Computed values

Ag1 Au1 Ga2 Te4 [I-4, tetragonal]
functional: HSE
calculated band gap: 0.68 eV

La1 O3 Tl1 [Pnma, orthorhombic]
functional: r²SCAN
remark: without LO-TO splitting
highest Γ-point phonon frequency: 523 cm-1

Ge2 P1 Te4 Tl1 [R3m, rhombohedral]
functional: HSE
calculated band gap: 0.52 eV

CoAl6 [Cmcm]
functional: r²SCAN
magnetic moment per atom: 0.00 μB/atom

S5 Sc6 [C2/m, monoclinic]
functional: r²SCAN
formation enthalpy: -1.93 eV per atom

GeO2 (germanium(IV) oxide) [I4/m, tetragonal]
functional: B3LYP
cell volume per atom: 11.7 Å^3/atom
lab value: GeO2 (P42/mnm): volume 9.20 Å³/atom (diffraction)

Ge1 Si5 [P-3m1, trigonal]
functional: r²SCAN+rVV10
magnetic moment per atom: 0.00 μB/atom

gamma-BIBO
functional: r²SCAN
crystal density: 5.82 g/cm³
decomposition energy (negative if stable): 118 meV atom⁻¹
cohesive energy Ec: 5.98 eV per atom
lab value: BiB3O6 (C2): density 5.01 g/cm³

Ba15 O14 [P-3m1, trigonal]
functional: r²SCAN
second-highest principal plasma energy divided by the highest: 1
flat-surface absorptance averaged over the solar spectrum: 88 %
quasi-static Q_LSPR (−ε1/ε2) at 1550 nm: 0.21
1550 nm reflectivity: 29 %
polarised reflectance contrast ΔR at 1550 nm: 8 points

TiO (titanium(II) oxide) [I4/mmm, tetragonal]
functional: r²SCAN+U
formation enthalpy: -2.50 eV per atom
lab value: TiO (phase not stated): formation enthalpy -518.8 kJ/mol (298 K)

Cu7S3Cl4 [R3]
functional: r²SCAN
magnetic moment per atom: 0.00 μB/atom

Al2AsP [I-42d]
functional: HSE06+D3
magnetic moment per atom: 0.00 μB/atom